- hexagonal Sc(IO3)3 (P63): r²SCAN calculated least direct gap 4.33 eV; vs measured: band gap 4.52 eV (UV-vis-NIR optical absorption edge)
- cubic CaCr2Al20 (Fd-3m): r²SCAN density 3.05 g/cm³, energy above competing phases 6 meV/atom, cohesive energy 3.63 eV/atom, states at Fermi level 0.34 per eV per atom
- orthorhombic K4S3Cl2 (Pmn21): at 0 K, r2SCAN+rVV10 largest clamped Pockels coefficient r 13.04 pm/V, largest clamped n³r 76.4 pm/V, clamped n³r over the permittivity along the field in the best direction 11.47 pm/V
- monoclinic Li3B4N5 (Cm): r2SCAN+rVV10 volume 8.8 Å³/atom
- TlAuO2 (Cmcm): HSE06 calculated band gap 2.33 eV
- orthorhombic LuP3O9 (C2221): r²SCAN density 4.28 g/cm³, cohesive energy 5.77 eV/atom
- CrP2 (Pnnm), no spin: r²SCAN volume 13.9 Å³/atom
- trigonal CsLiCdS2 (P3m1): r²SCAN volume 26.3 Å³/atom
- tetragonal YNi2B2C (I4/mmm): r²SCAN share of sunlight that a flat surface absorbs 45 %, plasmonic quality −ε1/ε2 at 633 nm 0.00, reflectance at 633 nm 52 %, transmittance of daylight through a film 10 nm thick 25 %, contrast of the reflectance between polarisations at 633 nm 4 points
- Tl3NbTe4 (I-43m): r²SCAN net moment 0.00 μB/atom
- orthorhombic GeS (Pnma): r²SCAN electronic permittivity by r2SCAN 10.64; vs measured: electronic permittivity 14.8 (along c)
- hexagonal ScVC2 (P-6m2): r²SCAN density 4.67 g/cm³, cohesive energy 6.61 eV/atom, states at Fermi level 0.374 per eV per atom